{"compound": "Au4Cu2Li2Zn", "space_group": "C2/m, No. 12", "method": "HSE06 hybrid DFT", "volume [Å³ per atom]": 15.1}
{"compound": "AlGaPAs", "space_group": "I-4m2, No. 119", "method": "GFN1-xTB (tight binding)", "volume [Å³ per atom]": 17.8}
{"compound": "TaNb6Mo2", "space_group": "C2/m, No. 12", "method": "PET-OMat-S (machine-learned potential)", "volume [Å³ per atom]": 17.7}
{"compound": "NdCuSi", "space_group": "P6_3/mmc, No. 194", "method": "DFT (PBEsol)", "volume [Å³ per atom]": 19.5, "experimental value": "volume 20.01 Å³/atom (diffraction)"}